Simulation summary

At the HLE17 level, monoclinic HfSnS3Te in Cm, monoclinic shows an electronic density of states near the Fermi level (within about 0.4 eV) of 0.078 states/eV per atom. At the DFT-PBEsol level, triclinic V6Mo in P-1, triclinic shows an electronic density of states near the Fermi level (within about 0.4 eV) of 1.393 states/eV per atom. At the EAM (force field) level, WCo2Ni in I-4m2 shows an elastic constant C11 of 169.8 GPa, an elastic constant C12 of 285.6 GPa, an elastic constant C13 of 178.9 GPa, an elastic constant C33 of 245.3 GPa and an elastic constant C44 of 96.90 GPa. According to PET-OMat-S (machine-learned potential), Ta3Ti2C5 in R-3m has a bulk elastic modulus of 287 GPa. At the DFT-HSE06 level, the (001) surface of NaAlSe2 in C2/m (16.9 Å film) shows a surface energy per unit area of 0.45 J/m^2. According to DFT-r2SCAN, a thin (010)-oriented layer of BeZnS2 (≈7-Å-thick layer, film plane {110} in the underlying cubic frame, outermost S exchanged for Te) has a theoretical VBM–CBM gap of 2.35 eV. According to r2SCAN+SOC, orthorhombic La3In5 in Cmcm, orthorhombic has an electronic density of states near the Fermi level (within about 0.4 eV) of 0.698 states/eV per atom. According to DFT-PBEsol, monoclinic La2AgP2O in C2/m, monoclinic has a theoretical gap between the highest occupied and lowest unoccupied levels of 0.105 eV. According to PET-MAD-S 1.6 (machine-learned potential), tetragonal Mg3Zr4 in I4/mmm, tetragonal has a softest optical mode frequency at q = 0 (negative if unstable) of 48.07 cm-1. At the DFT (LDA) level, a neutral indium vacancy defect (Vac_In) (site 6 of 6) in trigonal In6N5As in P3m1, trigonal (36-atom supercell) (remark: doubtful: the moment doesn't fit the electron count, so bands are partly filled on this k-mesh) shows a total magnetic moment per cell of 1.376 μ_B and a maximum local spin moment of 0.379 μ_B. According to DFT-PBEsol, a (1 0 1)-oriented surface of tetragonal Th2Ge in I4/mcm, tetragonal (9.3 Å slab) has a theoretical VBM–CBM gap of 0.00 eV. According to DFT-r2SCAN, a neutral sulfur vacancy defect (Vac_S) in a sheet of Hf2SnS6 (36-atom supercell) (remark: doubtful) has an electron affinity χ of 5.45 eV. At the DFT-PBEsol level, a thin (010)-oriented layer of CdGeN2 (roughly 14 angstroms thick, using the ordered phase's crystallographic axes, outermost cadmium atoms replaced by mercury) shows an electron affinity χ of 4.95 eV. At the DFT-HSE06 level, neutral interstitial copper (Cu_i) in orthorhombic Cs2AgAs in Cmcm, orthorhombic (32-site supercell, all Δμ = 0 relative to the elemental phases) (remark: doubtful: it includes the strain energy of another functional's geometry) shows an E_f of 1.98 eV. According to DFT-r2SCAN, zinc-site aluminum (Al_Zn) (next to 3 S and 1 Te) in rhombohedral Zn3S2Te in R3m, rhombohedral (substituted fraction x = 1/12) has a cell length a of 4.023 angstrom, a unit-cell edge length c of 29.29 angstrom, a mean dopant-site bond length (CN = 4) of 2.431 angstrom and an atomic volume change ΔΩ/Ω0 of 1.603 %. At the DFT-HSE06 level, the (010) surface of Sc4HfN5 in Immm (6.7 Å film) shows a theoretical VBM–CBM gap of 0.00 eV. At the DFT-r2SCAN level, palladium-site silver (Ag_Pd) (14-fold site) in tetragonal Mg2Pd5P2 in P4/mmm, tetragonal (substituted fraction x = 1/20) shows an electronic density of states near the Fermi level (within about 0.4 eV) of 0.218 states/eV per atom. According to r2SCAN+D3(BJ), a (0 1 0)-oriented surface of monoclinic In5NP3As in Cm, monoclinic (4.0 Å slab) has a theoretical VBM–CBM gap of 2.01 eV. According to DFT-r2SCAN, neutral antisite palladium on the phosphorus sublattice (Pd_P) (4-fold site) in tetragonal Ca2Pd7GaP3 in I-4m2, tetragonal (26-atom supercell) has an electronic density of states near the Fermi level (within about 0.4 eV) of 0.401 states/eV per atom. According to DFT-HSE06, oxygen-site phosphorus (P_O) (site 2 of 8) in monoclinic ordered Hf0.75Zr0.25O2 in Pm, monoclinic (substituted fraction x = 1/16) (remark: doubtful) has a theoretical maximum gap around the Fermi energy of 1.513 eV. According to DFT-r2SCAN, the (100) surface of Ta6Ru5Rh in C2/m (18.7 Å film) has an average nearest-neighbor distance of 2.643 angstrom, a separation of the film's two opposite outermost atomic planes of 16.90 angstrom and a shortest interatomic distance of 2.569 angstrom. According to DFT-r2SCAN, a (11-20)-oriented surface of trigonal Pd2In3 in P-3m1, trigonal (6.8 Å slab) has a workfunction of 4.38 eV. At the BLYP level, In3Al2GaN5As in Cm shows an electronic density of states near the Fermi level (within about 0.4 eV) of 0.082 states/eV per atom. According to DFT-HSE06, V5Ir in Cmmm has a theoretical VBM–CBM gap of 0.00 eV. At the DFT-HSE06 level, monoclinic ordered Ta0.25Nb0.75AsSe in C2, monoclinic shows a V/N of 18.6 Å³/atom. At the DFT-PBEsol level, a (0 0 1)-oriented surface of monoclinic Sc4OsCl4 in C2/c, monoclinic (12.1 Å slab) shows an electron affinity χ of 3.35 eV. At the MS-PBEl level, trigonal ZrW2Cr3N6 in P312, trigonal shows a total magnetic moment per atom of 0.46 Bohr magnetons per atom. According to DFT-HSE06, a (1 0 0)-oriented surface of tetragonal V7Pt in I4/mmm, tetragonal (4.2 Å slab) (remark: doubtful: it includes the strain energy of another functional's geometry) has a surface energy per unit area of 2.88 J/m^2. According to DFT-HSE06, tin-site tellurium (Te_Sn) in tetragonal Sn2TiO4 in P4_2/mbc, tetragonal (substituted fraction x = 1/8) has a theoretical maximum gap around the Fermi energy of 0.835 eV and a theoretical gap between the highest occupied and lowest unoccupied levels of 0.835 eV. When Sn2TiO4 (P42/mbc) is measured, the optical gap is 1.5 eV (roughly, the onset of the photovoltage, at an unstated temperature, by surface photovoltage spectroscopy, on a powder). At the DFT-HSE06 level, tetragonal Ba8SbAs3H4 in I4mm, tetragonal shows a volumetric mass density of 5.096 g cm⁻³, an average nearest-neighbor distance of 2.782 angstrom, a cell length a of 7.100 angstrom, a unit-cell edge length c of 18.74 angstrom, an average nearest-neighbor distance around Sb (CN = 14) of 3.698 angstrom and an average nearest-neighbor distance around As (CN = 14) of 3.666 angstrom. At the DFT-r2SCAN level, hexagonal BaCuBi in P-6m2, hexagonal shows a ΔEf of -0.66 eV per atom. At the rMGGAC level, the (010) surface of Mg4La2PtAg in Amm2 (8.8 Å film) shows an electronic density of states near the Fermi level (within about 0.2 eV) of 0.612 states/eV per atom.